Calculated properties

According to DFT-HSE06, zincblende magnesium telluride (-1.2% uniaxial strain along [001]) has a calculated band gap of 3.2 eV. When unstrained MgTe (F-43m) is measured, the band gap is 3.6 eV.

According to DFT-r2SCAN, SnAg₂Se₃ (space group Imm2) has a lowest optical phonon at the zone centre (negative if imaginary) of 16.08 cm⁻¹.

According to SCAN+rVV10, C₃BrN (space group P2₁/m) (at 1 GPa) has a volume of 17 Å³/atom.

At the DFT-HSE06 level, AlIn₂Sc₂N₅ (space group R3m) shows a lattice constant a of 3.171 Å, a lattice constant c of 38.47 Å, a density of 6.194 g/cm³ and a mean distance to the nearest neighbour of 2.210 Å.

At the DFT-r2SCAN level, Ga₂PdAgTi₂ (space group P6̄m2) shows a formation energy of -0.4 eV/atom.

At the DFT-PBEsol level, AgPt₃Mo₄ (space group Cmm2) shows a formation energy of -0.1 eV/atom.

According to DFT-r2SCAN, RhZr₂Mg (space group P4mm) (+1% uniaxial strain along [110]) has a mean transverse strain of -0.329 %.

According to MS-PBEl, SrAu2Al (space group R-3m) has a density of states within about 0.2 eV of the Fermi level of 0.435 states/eV per atom and a mean Fermi velocity of 7.777 10⁵ m/s.

According to DFT-r2SCAN, PtIr (space group R3̄m) (on the lattice of IrRh) has a mean distance to the nearest neighbour of 2.705 Å and a mean distance from the Pt site to its 12 nearest neighbours of 2.707 Å.

At the DFT-HSE06 level, NbCoPtSi2 (space group I-4m2) shows a bulk modulus of 225 GPa.

At the PET-MAD-S 1.6 (machine-learned potential) level, CaRaSe₂ (space group R3̄m) shows a shear modulus (Hill average) of 26.10 GPa, a Young's modulus (Hill average) of 64.49 GPa, an elastic constant C11 of 70.69 GPa, an elastic constant C12 of 22.81 GPa, an elastic constant C13 of 27.53 GPa and an elastic constant C33 of 68.85 GPa.

According to DFT-HSE06, Ga₂Al₂AsBi₃ (space group P3m1) has a calculated band gap of 0.0 eV.

According to DFT-PBEsol, AlGa₆La (space group P4/mmm) has a volume of 20 Å³/atom.

At the SCAN level, Zn₂La₃Si (space group P4/mmm) shows a density of states within about 0.2 eV of the Fermi level of 1.018 states/eV per atom.

According to DFT-r2SCAN, Cu₂RbCs₃P₂ (space group Pm) (-2.4% biaxial strain in the (100) plane) (remark: doubtful) has a mean electronic relative permittivity of 6.150 and a long-wavelength refractive index (mean over directions) of 2.480.

At the DFT-HSE06 level, KCsO₂Cl (space group Cm) shows an elastic Debye temperature of 141.7 K.

At the DFT-PBEsol level, LuLi2GaS4 (space group I-4) shows a volume of 22 Å³/atom.

According to MN12-SX, Cu₂ScLaO₄ (space group P3̄m1) has a calculated band gap of 3.6 eV.

At the DFT-PBEsol level, Al₂CuIrMo₂ (space group F222) shows a bulk modulus of 209 GPa.

According to PBEsol+SOC, FeNaI₄ (space group I4̄) (remark: not the ground state) has a net magnetic moment of 0.8 μB/atom.

At the DFT-r2SCAN level, digallium tritelluride (Ga₂Te₃) (space group Cm) (remark: doubtful) shows a mean electronic relative permittivity of 9.272 and a long-wavelength refractive index (mean over directions) of 3.045.

At the PBEsol+SOC level, HfIr (space group P4/mmm) shows a volume of 17 Å³/atom.

According to MACE-MPA-0 (machine-learned potential), AgCs₂Br (space group R3m) has a lowest optical phonon at the zone centre (negative if imaginary) of 36.47 cm⁻¹.

According to PET-OMat-S (machine-learned potential), Zn₄W₂Ti₃Sc₃ (space group I4/mmm) has a bulk modulus of 96 GPa.